Computed values

Task: estimate the DFT-PBE result for Pt1 Ru3 (Pm$\bar{3}$m, cubic).
Answer: elastic constant C44 225.9 GPa, Poisson's ratio (Hill average) 0.238, longitudinal speed of sound in a polycrystal 6.108 km/s, transverse speed of sound in a polycrystal 3.584 km/s and elastic Debye temperature 488.9 K

As measured, GaN (F-43m) has a Knoop hardness of 1830 kgf/mm² (zincblende). As measured, GaN (F-43m) has a C44 of 157.7 GPa (film, 515 nm, 295 K, surface Brillouin scattering). As measured, GaN (P63mc) has a Poisson's ratio of 0.23 (biaxial strain, survey of literature data, x-ray lattice strain), a longitudinal speed of sound of 7.8 km/s (from the single-crystal elastic constants) and a transverse speed of sound of 4.44 km/s (from the single-crystal elastic constants). As measured, GaN (wurtzite, P63mc) has a Debye temperature of 600 K.
Task: estimate the DFT-PBEsol result for zinc-blende GaN (F-43m).
Answer: elastic constant C44 153.8 GPa, Poisson's ratio (Hill average) 0.261, Vickers hardness (empirical estimate) 16.14 GPa, longitudinal speed of sound in a polycrystal 7.355 km/s, transverse speed of sound in a polycrystal 4.181 km/s and elastic Debye temperature 615.4 K

Task: estimate the PET-MAD-S 1.6 (machine-learned potential) result for HfTaCSi (R3m).
Answer: elastic constant C44 91.19 GPa, Poisson's ratio (Hill average) 0.311, longitudinal speed of sound in a polycrystal 4.980 km/s, transverse speed of sound in a polycrystal 2.609 km/s and elastic Debye temperature 355.8 K

In experiments on SiO2 (P3121), the C44 is 57.9 GPa (quartz, trigonal, single crystal), the Poisson's ratio is 0.08 (quartz, isotropic mean value for mineral), the longitudinal speed of sound is 5760 m/s (quartz), the transverse speed of sound is 4.05 km/s (from the elastic constants, on a single crystal) and the Debye temperature is 572 K (α, calorimetric, from low-temperature specific heat).
Q: What does non-SCC DFTB (tight binding) give for α-quartz silicon(IV) oxide (P3$_1$21, trigonal)?
A: The elastic constant C44 is 46.73 GPa, the Poisson's ratio (Hill average) is 0.015, the longitudinal speed of sound in a polycrystal is 5.142 km/s, the transverse speed of sound in a polycrystal is 3.609 km/s and the elastic Debye temperature is 505.3 K.

Task: estimate the PET-OMat-S+D3(BJ) (machine-learned potential) result for SiSSe (P3m1).
Answer: elastic constant C44 9.64 GPa and Poisson's ratio (Hill average) 0.284

Task: estimate the PET-OMat-S (machine-learned potential) result for Cr1 Li1 O4 P1 (I$\bar{4}$, tetragonal).
Answer: elastic constant C44 23.14 GPa, Poisson's ratio (Hill average) 0.312, longitudinal speed of sound in a polycrystal 5.721 km/s, transverse speed of sound in a polycrystal 2.992 km/s and elastic Debye temperature 427.9 K

Q: What does PET-OMat-S (machine-learned potential) give for Hf1 N8 Si5 (R$\bar{3}$m, rhombohedral)?
A: The elastic constant C44 is 186.6 GPa.

Q: What does SevenNet-l3i5 (machine-learned potential) give for Al1 C2 Ge1 Sc4 (P$\bar{6}$m2, hexagonal)?
A: The elastic constant C44 is 63.62 GPa.

Q: What does PET-OMat-S (machine-learned potential) give for Hg3 S2 Sn1 Te2 (P4/mmm, tetragonal)?
A: The elastic constant C44 is 14.05 GPa, the Poisson's ratio (Hill average) is 0.354, the longitudinal speed of sound in a polycrystal is 2.901 km/s, the transverse speed of sound in a polycrystal is 1.379 km/s and the elastic Debye temperature is 154.7 K.

Q: What does PET-OMAD-S (machine-learned potential) give for bismuth antimonide (R3m, rhombohedral)?
A: The elastic constant C44 is 27.17 GPa.

In the lab, AlN (P63mc) shows a C44 of 118 GPa (hexagonal, single crystal, 298 K), a Poisson's ratio of 0.25 (ceramic, hot-pressed), a Vickers hardness of 1230 kgf/mm² (wurtzite), a longitudinal speed of sound of 11350 m/s, a transverse speed of sound of 6333 m/s (wurtzite) and a Debye temperature of 950 K (wurtzite, 0 K, calorimetric).
Task: estimate the MACE-MPA-0 (machine-learned potential) result for wurtzite aluminium nitride.
Answer: elastic constant C44 101.4 GPa, Poisson's ratio (Hill average) 0.246, Vickers hardness (empirical estimate) 16.23 GPa, longitudinal speed of sound in a polycrystal 10.00 km/s, transverse speed of sound in a polycrystal 5.806 km/s and elastic Debye temperature 871.1 K

Q: What does SevenNet-0 (machine-learned potential) give for C2 Si1 Ti1 (P3m1, trigonal)?
A: The elastic constant C44 is 51.89 GPa, the Poisson's ratio (Hill average) is 0.343, the longitudinal speed of sound in a polycrystal is 8.853 km/s, the transverse speed of sound in a polycrystal is 4.330 km/s and the elastic Debye temperature is 637.8 K.

Task: estimate the MACE-MPA-0 (machine-learned potential) result for ScInN2 (P4/mmm).
Answer: elastic constant C44 119.7 GPa, Poisson's ratio (Hill average) 0.237, longitudinal speed of sound in a polycrystal 7.252 km/s, transverse speed of sound in a polycrystal 4.258 km/s and elastic Debye temperature 609.6 K

As measured, Pt (Fm-3m) has a C44 of 76.5 GPa (single crystal, 300 K), a Poisson's ratio of 0.39 (fcc, 293 K), a longitudinal speed of sound of 3.96 km/s (298 K), a transverse speed of sound of 1.67 km/s (polycrystal, 293 K) and a Debye temperature of 237 K (calorimetric).
Task: estimate the DFT-PBE result for platinum (Fm$\bar{3}$m, cubic).
Answer: elastic constant C44 71.70 GPa, Poisson's ratio (Hill average) 0.401, longitudinal speed of sound in a polycrystal 3.877 km/s, transverse speed of sound in a polycrystal 1.575 km/s and elastic Debye temperature 212.4 K

Q: What does MACE-MPA-0 (machine-learned potential) give for Lu4Sb2O (I4/mmm) (remark: doubtful: it relaxed to a cell whose proportions differ from the given one's by over 8%)?
A: The elastic constant C44 is 0.70 GPa.

Task: estimate the PET-MAD-S 1.6+D3(BJ) (machine-learned potential) result for ordered Sc$_{0.8}$Al$_{0.2}$N (I4/mmm, tetragonal).
Answer: elastic constant C44 188.1 GPa, Poisson's ratio (Hill average) 0.167, longitudinal speed of sound in a polycrystal 10.18 km/s, transverse speed of sound in a polycrystal 6.437 km/s and elastic Debye temperature 959.5 K

Task: estimate the PET-OMAD-S (machine-learned potential) result for Bi2 Cd1 Ti1 (R3m, rhombohedral).
Answer: elastic constant C44 13.41 GPa, Poisson's ratio (Hill average) 0.423, longitudinal speed of sound in a polycrystal 2.491 km/s, transverse speed of sound in a polycrystal 0.908 km/s and elastic Debye temperature 101.4 K

Q: What does PET-OMAD-S (machine-learned potential) give for HfN (P-6m2)?
A: The elastic constant C44 is 91.75 GPa.

Q: What does DFT-PBE give for Ti3 Zn1 (Pm$\bar{3}$m, cubic)?
A: The elastic constant C44 is 60.76 GPa, the Poisson's ratio (Hill average) is 0.292, the longitudinal speed of sound in a polycrystal is 5.813 km/s, the transverse speed of sound in a polycrystal is 3.149 km/s and the elastic Debye temperature is 412.7 K.

Task: estimate the MACE-MPA-0 (machine-learned potential) result for Bi1 Li2 Nb1 O6 (R$\bar{3}$, rhombohedral).
Answer: elastic constant C44 79.17 GPa, Poisson's ratio (Hill average) 0.259, longitudinal speed of sound in a polycrystal 6.040 km/s, transverse speed of sound in a polycrystal 3.444 km/s and elastic Debye temperature 499.1 K

Task: estimate the DFT (LDA) result for InC (Fm-3m) (on the lattice of InN).
Answer: elastic constant C44 63.67 GPa, Poisson's ratio (Hill average) 0.326, longitudinal speed of sound in a polycrystal 6.126 km/s, transverse speed of sound in a polycrystal 3.111 km/s and elastic Debye temperature 448.5 K

Task: estimate the PW91 result for Bi5 Sb3 (R3m, rhombohedral).
Answer: elastic constant C44 14.42 GPa, Poisson's ratio (Hill average) 0.284, longitudinal speed of sound in a polycrystal 2.565 km/s, transverse speed of sound in a polycrystal 1.409 km/s and elastic Debye temperature 142.7 K

Task: estimate the MACE-MPA-0 (machine-learned potential) result for EuPdAgAs2 (P4/nmm).
Answer: elastic constant C44 17.32 GPa

Q: What does DFT-PBEsol give for L12 yttrium trialuminide?
A: The elastic constant C44 is 67.48 GPa, the Poisson's ratio (Hill average) is 0.182, the longitudinal speed of sound in a polycrystal is 6.706 km/s, the transverse speed of sound in a polycrystal is 4.181 km/s and the elastic Debye temperature is 515.9 K.